Simulation summary

- bismuth gallium oxide BiGaO3 (No. 54), (001) face, 5.0 Å film: r2SCAN+SOC electron affinity 3.17 eV
- potassium copper telluride KCuTe (No. 187): SevenNet-l3i5 (machine-learned potential) formation energy -0.62 eV/atom
- ytterbium cobalt nickel silicide YbCoNiSi2 (No. 22): GGA-PBEsol spin polarisation near the Fermi level 0.80 %, largest spin moment on one atom 0.077 μB, energy of mixing from YbNi2Si2 and YbCo2Si2 in the I4/mmm structure 18.31 meV/atom
- ordered RuGe0.5Sn0.5(110) slab (No. 123), 8.7 Å film: r²SCAN density of states within about 0.2 eV of the Fermi level 0.516 states/eV per atom
- Pd3Sb2S2 (No. 199), neutral S monovacancy, 28-atom cell: GGA-PBEsol density of states within about 0.4 eV of the Fermi level 0.321 states/eV per atom
- intermetallic Mn2Ga5(100) slab (No. 127), 8.7 Å film: GGA-PBEsol work function 4.24 eV
- CoO2 (R-3m), sheet, 1 layer: HSE06+D3(BJ) magnetic moment 0.33 μB/atom
- WTaZrHfSi2 (No. 31): GGA-PBEsol volume 16.9 Å³/atom
- Al5Ga2P4As3 (No. 1), neutral Al monovacancy (site 5 of 5), 28-atom cell, from the pure elements: PET-OMat-S (machine-learned potential) formation energy 4.90 eV
- Pt8SrBa3Ge2Sb6 (No. 42): SevenNet-l3i5 (machine-learned potential) formation energy -0.80 eV/atom
- intermetallic Ag10Au2AlSn3 (No. 25), far pair: GGA-PBEsol interaction energy of the pair (negative for attraction) 0.151 eV
- thortveitite-type V2Cd2O7: GGA-PBEsol mean electronic relative permittivity 4.765, long-wavelength refractive index (mean over directions) 2.183
- WRh5 (Amm2), neutral Rh vacancy (site 5 of 5), 36-atom cell, W-rich: PET-OMAD-S (machine-learned potential) formation energy 2.02 eV
- W2GeSi3 (P21/m), (100) surface, 9.1 Å film: r²SCAN surface energy 2.37 J/m2
- Sb3SeS2 (No. 1): OFR2 (remark: doubtful) density of states within about 0.4 eV of the Fermi level 0.142 states/eV per atom
- InS (C2/m): MACE-MPA-0+D3(BJ) (machine-learned potential) bulk modulus 38 GPa
- intermetallic SrRh2Ga2(100) slab (No. 129), 8.7 Å film: MACE-MPA-0 (machine-learned potential) surface energy 1.00 J/m2
- Fe3Nb3SO11 (P1), far pair: B3PW91 (remark: not the ground state) theoretical widest gap near the Fermi level 1.800 eV, theoretical gap between filled and empty levels 1.800 eV, largest spin moment on one atom 4.195 μB
- sodium lanthanum chloride Na3LaCl6 (No. 148): HISS theoretical band gap 7.40 eV
- yttrium nickel boride Y2Ni6B, (111) surface slab, about 9 Å thick (on the ordered crystal's own axes): GGA-PBEsol work function 3.78 eV
- ordered In3Se0.25S0.75 (No. 166): r2SCAN+rVV10 density of states within about 0.4 eV of the Fermi level 0.349 states/eV per atom
- hafnium titanium copper silicide Hf2TiCu4Si4 (No. 12), neutral Cu on the Si site (next to 2 Cu, 4 Hf, 1 Si and 2 Ti), 33-atom cell: r²SCAN density of states within about 0.4 eV of the Fermi level 0.383 states/eV per atom
- Mn2Ca2P2N(010) slab (No. 12), 5.5 Å film: r²SCAN (remark: doubtful) surface energy 1.27 J/m2
- intermetallic La4AgZn3 (No. 123), Pd dopant on an Ag site, 1 in 4: r²SCAN density of states within about 0.4 eV of the Fermi level 0.897 states/eV per atom
- SnAg2BaSeS2Te (No. 1): mBEEF (remark: doubtful: it includes the strain energy of another functional's geometry) energy of mixing from BaAg2SnSe3Te and BaAg2SnS3Te in the P1 structure 2.533 meV/atom
- BiSnSbTe4, isolated sheet: r²SCAN ionization potential 5.08 eV
- neodymium yttrium sulfide NdY3S6 (No. 11), (010) face, 5.9 Å film: HSE (remark: doubtful) theoretical band gap 2.67 eV
- intermetallic YPtAg2 (No. 139), Cu dopant on an Ag site, 1 in 18: GGA-PBEsol substitution energy 0.30 eV
- RhPdAs (P4/nmm): r2SCAN+D3(BJ)-ATM formation energy -0.51 eV/atom
- wolframite-type TaScO4 (No. 13), Au dopant on a Sc site, 1 in 4: DD-r2SCANH (remark: doubtful) theoretical widest gap near the Fermi level 2.566 eV
- beta′-MoO3 (No. 14): r²SCAN theoretical widest gap near the Fermi level 1.949 eV, theoretical gap between filled and empty levels 1.949 eV [experiment: MoO3 (Pnma): band gap = 2.8 eV (powder, diffuse reflectance)]
- 2H-CuYO2(11-20) slab, 3.5 Å film: HISS (remark: doubtful: it includes the strain energy of another functional's geometry) surface energy 0.89 J/m2